First-principles data

When GaN: GaN with 2 C and 1 Si added, and 1 Ga and 1 N removed, in charge state +2, structure 9b0b93 is calculated with our DFT code (PBEsol), the energy relative to the starting structure is -0.64 eV.
When chalcopyrite ZnSnAs2 (I-42d) is calculated with r²SCAN+rVV10, the calculated energy band gap is 0.4 eV. Measurements on it find a band gap of 0.73 eV.
When Ag₂Cs₂GeS₄ (P2/c, no. 13) is calculated with DFT-r2SCAN, the atomic volume is 30 Å³/atom.
When CdTe, doped with 10^17.4 cm⁻³ As, grown at 420 °C with anion share 0.2 is calculated with our DFT code (r²SCAN), the log₁₀(p/cm⁻³) is 17.32, the acceptor transition level relative to the VBM is 0.0518 eV, the log10 of the solid solubility limit in atoms/cm³ is 18.84 and the solute supersaturation Δμ is -0.388 eV.
We ran r²SCAN+rVV10 on BMoS₃ (P3̄m1, no. 164) and found that its E_form is -0.8 eV/atom.
When Ga₂HfI₆ (P2₁/c, no. 14) is calculated with DFT-HSE06, the calculated energy band gap is 2.4 eV.
We ran r²SCAN+rVV10 on MgAgAs-type AuPbY and found that its density is 10.59 g/cm³, its energy relative to the most stable decomposition products is -87 meV per atom, its cohesive energy (E_coh) is 4.56 eV/atom and its Fermi-level density of states is 0.04 per eV per atom.
We ran our DFT code and PySCF (periodic CASCI) on Cr³⁺-doped Rb₂NaAlF₆ at 8 GPa and found that its E(²E_g) is 1.943 eV, its energy difference between the ⁴T_2 absorption and emission maxima is 0.359 eV and its emission transition energy is 1.681 eV.
When Sc2Ir3Si (P63/mmc) is calculated with DFT-r2SCAN, the atomic volume is 16 Å³/atom.
We ran DFT-HSE06 on ClO₄Sb₂Sc (P4/mmm, no. 123) and found that its calculated energy band gap is 2.0 eV.
When In₃La₇N₃Sr₂ (Cmmm, no. 65) is calculated with DFT-PBE, the density is 6.12 g/cm³, the cohesive energy (E_coh) is 4.51 eV/atom and the Fermi-level density of states is 0.55 per eV per atom.
When HNiSiY (P4/nmm, no. 129) is calculated with DFT-r2SCAN, the total magnetic moment per atom is 0.0 μ_B/atom.
We ran DFT-r2SCAN on rock-salt barium oxide (Fm3̄m, no. 225) and found that its density is 5.98 g/cm³ and its cohesive energy (E_coh) is 5.20 eV/atom. When it is measured, the density is 5.992 g/cm³ (rock salt, 298 K, X-ray density) and the cohesive energy is 5.09 eV per atom.
We ran DFT-r2SCAN on TlSbF8 (P-1) and found that its energy separation between the highest and second-highest valence bands at the VBM k-point is 0.29 eV, its smallest splitting between the lowest and next conduction bands near the conduction band minimum is 2.95 eV and its minimum splitting between the top two valence bands near the VBM is 0.07 eV.
When sulvanite-type copper vanadium selenide is calculated with r²SCAN+rVV10, the atomic volume is 21 Å³/atom.
We ran r²SCAN+U ΔSCF estimate on BrH₃K₂Si (R3m, no. 160) and found that its estimated 5d level depth (EC − E_5d) of divalent europium is 0.95 eV.
We ran our DFT code (PBEsol) on Si: the Si(001) surface with 1 F added and 3 Si removed, structure fe40b7 and found that its energy relative to the starting structure is 0.08 eV.
When CaSiN₂ (calcium silicon nitride) (P2₁2₁2₁, no. 19) is calculated with PBEsol ΔSCF, scaled to measurement, the estimated E_abs (Ce³⁺, lowest 4f→5d) is 2.52 eV.
When Au₂In₃Mg₃Pt (P6̄2m, no. 189) is calculated with DFT-r2SCAN, the E_form is -0.5 eV/atom.
When the In_Sn defect in I₆SnTh (P3̄1c, no. 163) is calculated with r²SCAN+rVV10, against HSE06's band edges, the donor depth below Ec is 2.29 eV, the EA − EV is 1.31 eV and the deepest defect transition level, from the nearer of the VBM and CBM is 1.31 eV.
When Co₂Ga₁₀HTi₂ (I4mm, no. 107) (without spin polarization) is calculated with DFT-r2SCAN, the density is 7.14 g/cm³, the cohesive energy (E_coh) is 3.53 eV/atom and the Fermi-level density of states is 0.324 per eV per atom.
We ran DFT-r2SCAN on BaC₂Ni (Amm2, no. 38) and found that its total magnetic moment per atom is 0.0 μ_B/atom.
We ran VASP (PBE+U) on Ag(100)|NiO|NiO|ZnO at +0.7% strain and found that its WF is 3.47 eV, its E_ordering is 46.3 meV and its interface separation work (W_sep) is 0.472 J/m².
When K2PtF6 (Pnnm) is calculated with r²SCAN+rVV10, the total magnetic moment per atom is 0.0 μ_B/atom.
We ran r²SCAN+rVV10, against HSE06's band edges on Li vacancy in Li3AlTe3 (C2221) and found that its EA − EV is 0.71 eV and its deepest defect transition level, from the nearer of the VBM and CBM is 0.71 eV.
When GeInLiO₄ (112) (P4₁22, no. 91) is calculated with HSE06, with the vacuum from r²SCAN+rVV10, the HSE06 depth of the valence band maximum below the vacuum level is 8.77 eV and the HSE06 electron affinity is 4.69 eV.
When CaNd₂Pd₂ (C2/m, no. 12) is calculated with DFT-r2SCAN, the E_form is -0.6 eV/atom.
When B₂CaO₆Ti (R3̄, no. 148) is calculated with DFT-r2SCAN, the calculated Eg (direct) is 3.56 eV.
We ran DFT-r2SCAN on hP16-tungsten triboride (101̄0) and found that its E_vac − EF is 5.8 eV.
We ran r²SCAN+rVV10 on NaYMgCl6 (R3) and found that its density is 2.50 g/cm³, its energy relative to the most stable decomposition products is 12 meV per atom and its cohesive energy (E_coh) is 4.10 eV/atom.
We ran DFT-HSE06 on BaY2NiO5 (P4/mbm) and found that its bulk modulus calculated with the HSE06 hybrid functional is 154 GPa, its elastic shear modulus μ at the HSE06 level is 84 GPa and its elastic modulus E at the HSE06 level is 212 GPa.
When GaAs, doped with 10^19.7 cm⁻³ Be, grown at 800 °C with anion share 0.5 is calculated with VASP (PBEsol with hybrid band edges) (remark: in holes, at the solubility limit), the log10 of the doping limit per cubic centimeter is 19.95.